monoclinic ordered PdGe₀.₅Si₀.₅ (P2₁/m) / PBE (remark: without LO-TO splitting) / highest Γ-point phonon frequency 338 cm⁻¹
Mo2S3Se, sheet / GLLB-SC / electron effective mass m* 0.50 mₑ
NiAl7 (I4/mmm), +3.6% biaxial strain in the (001) plane / PET-OMAD-S (machine-learned potential) / mean atomic volume 15.5 Å3/atom
tetragonal CoCl₂ (I4̄2d) / MACE-MPA-0 (machine-learned potential) (remark: not the ground state) / mean atomic volume 28.7 Å3/atom [measured: CoCl2 (R-3m): volume = 21.09 Å³/atom (diffraction)]
hexagonal NbRuB (P6̄2m) / PET-OMat-S (machine-learned potential) / mean atomic volume 12.4 Å3/atom
alpha-Li₃N, biaxially strained by +0.5% in the (0001) plane / PET-OMAD-S+D3(BJ) (machine-learned potential) / min. optical phonon freq. at Γ (imag. as negative) -81.94 cm⁻¹
CdHgCl2Br2 (P21/m), P21/m order with 0% unlike pairs / HSEsol / calculated bandgap energy 3.07 eV
FeCoNi (I4mm), +2% biaxial strain in the (100) plane, other dimensions held / PBE (remark: doubtful) / ΔE vs. the undeformed cell 10.24 meV atom⁻¹